First-principles data

| Crystal | Space group | Case | Method | Remark | Volume [Å³/atom] | experiment |
|---|---|---|---|---|---|---|
| Bi2FeAlO6 | P4/mmm | - | MS0 | doubtful | 10.7 | - |
| Ti6Al2O | P-3m1 | - | vdW-DF-cx | - | 14.9 | - |
| Bi2S3 | P31c | - | MACE-MPA-0+D3(BJ) (machine-learned potential) | doubtful | 24.5 | Bi2S3 (Pnma): volume 25.11 Å³/atom (diffraction) |
| Mg2Al2Se5 | P-3m1 | - | PET-OMat-S+D3(BJ) (machine-learned potential) | - | 23.0 | - |
| ZrTiIr4Cu2 | P4/mmm | - | DFT (PBEsol) | - | 14.2 | - |
| Zr4AlSiC2 | P-6m2 | - | SevenNet-l3i5 (machine-learned potential) | - | 17.0 | - |
| Mg2YAsO6 | R3 | - | SevenNet-l3i5 (machine-learned potential) | - | 11.3 | - |
| Ta7Pd6 | R-3m | - | DFT (PBEsol) | - | 16.2 | - |
| rutile SnO2 | P42/mnm | +1.6% uniaxial strain along [110] | r2SCAN+rVV10 | - | 12.1 | unstrained SnO2 (P42/mnm): volume 11.92 Å³/atom (diffraction) |
| VCu8 | I4/mmm | - | r2SCAN meta-GGA | not the ground state | 11.9 | - |
| Pb2Cd3SeTe4 | I4mm | at 4.5 GPa | SOGGA11 | - | 27.1 | - |
| SbCl5 | P21/c | - | r2SCAN+D3(BJ) | - | 27.4 | volume 27.27 Å³/atom (diffraction) |
| C4O2S4 | P21/c | at 1.5 GPa | r2SCAN+D3(BJ) | - | 15.2 | C4O2S4 (P21/c) at ambient pressure: volume 17.27 Å³/atom (293 K, diffraction) |
| ZrMnPd6 | P4/mmm | - | OFR2 | - | 15.1 | - |
| Zr8Co2N | C2/m | -1.2% uniaxial strain along [010] | DFT (PBEsol) | - | 18.2 | - |
| PbSrPBr | R3m | +0.5% strain applied along the [1-100] axis | r2SCAN+rVV10 | - | 30.9 | - |